PbO-type FeTe, sheet, 1 layer thick | PBE+D2 | work function: 4.34 eV; vs experiment: FeTe (P4/nmm): work function = 4.43 eV (film, 10 layers, (001) face, UPS)
InAlPAs (P3m1), neutral In vacancy, 36-atom cell, from the pure elements | optB86b-vdW (remark: doubtful: it includes the strain energy of another functional's geometry) | E_form: 2.46 eV
FeVO₄-II | HSE06 (remark: not the ground state; doubtful: the step to a band edge, which was taken from another method's bands, may not hold here) | calculated Eg: 2.68 eV; vs experiment: FeVO4 (phase I, P-1): band gap = 2.1 eV
Sc₃B₅P₈ (Pm) | PBEsol | mean atomic volume: 14.3 Å³ per atom
(100)-oriented AuBiTe₄ surface (P2/m), slab thickness = 17.6 Å | PBE | work function: 5.03 eV
(110)-oriented CsCl-type YRh surface, slab thickness = 4.8 Å | PBEsol | density of electronic states g(E) within roughly 0.2 eV on either side of the Fermi level: 0.549 states/eV per atom
(100)-oriented ordered MgSe₀.₄Te₀.₆ surface (C2/m), slab thickness = 18.3 Å | CHGNet 0.3.0 (machine-learned potential) | γ_surf: 0.14 J/m^2
ZrSnSSe3 (Cm), sheet, 2 layers | HSE06@PBE (remark: doubtful) | EA: 5.01 eV
IrO₂, (100) film, thickness ≈ 11 Å | PBEsol | density of electronic states g(E) within roughly 0.2 eV on either side of the Fermi level: 0.826 states/eV per atom
(010)-oriented SiO₂ surface (Pna2₁), slab thickness = 10.6 Å | PBEsol | γ_surf: 2.03 J/m^2; vs experiment: SiO2 (phase not stated): mean surface energy = 0.287 J/m²
GaN, (10-10) film, thickness ≈ 8 Å | PBE0@PBE | calculated smallest direct gap: 3.557 eV
KNaTiF6 (F-43m), Ba substituting for K, 1 in 4 | PBE | lattice parameter a: 8.427 angstrom | ⟨dNN⟩ (dopant site, 12-fold coordination): 2.885 angstrom | lattice volume change on a per-atom basis: 0.413 %
VO₂(R), (001)-oriented surface, slab thickness = 7.1 Å | PBE | work function: 4.80 eV; vs experiment: VO2 (P21/c): work function = 4.81 eV
SrI₂ (Pnma), point defect Te_I (3-fold site), substitution level 1/16 | PBE+D3(BJ) | calculated largest energy gap near the Fermi level: 2.787 eV | calculated highest occupied to lowest unoccupied eigenvalue gap: 0.490 eV
Zr2BC (R-3m), (10-10) surface, 5.8 Å film | WC | work function: 3.81 eV
LaSn2Pb (P4/mmm) | revPBE | calculated Eg: 0.00 eV
BaSrF2I2 (P21/m), (010) surface, 9.1 Å film | PBE (remark: doubtful: it includes the strain energy of another functional's geometry) | γ_surf: 0.27 J/m^2
AgBiSeS (P2/m) | r2SCAN+D4 | mean atomic volume: 23.3 Å³ per atom
(111)-oriented PdAl₂ surface (Fm3̄m), slab thickness = 10.3 Å | PBEsol | calculated Eg: 0.00 eV
epsilon-Ag3Sn (Pmmn) | r2SCAN | density of electronic states g(E) within roughly 0.4 eV on either side of the Fermi level: 0.255 states/eV per atom
(110)-oriented antifluorite Li₂Se surface (Fm3̄m), slab thickness = 17.0 Å | PBEsol (remark: doubtful: it includes the strain energy of another functional's geometry) | γ_surf: 0.49 J/m^2
CaHfO2F2 (R3m), (11-20) surface, 5.6 Å film | PBE | IP: 7.19 eV
Co₂NiSi₆ (P3̄m1), neutral point defect V_Si (next to 3 Co, 1 Ni and 6 Si), cell size N_atoms = 36 | PBEsol | density of electronic states g(E) within roughly 0.4 eV on either side of the Fermi level: 0.298 states/eV per atom
BaSb₂O₆ (P3̄1m), neutral point defect Hᵢ, 27-site supercell, all Δμ = 0 relative to the elemental phases | PBE (remark: doubtful: it includes the strain energy of another functional's geometry) | E_form: 1.28 eV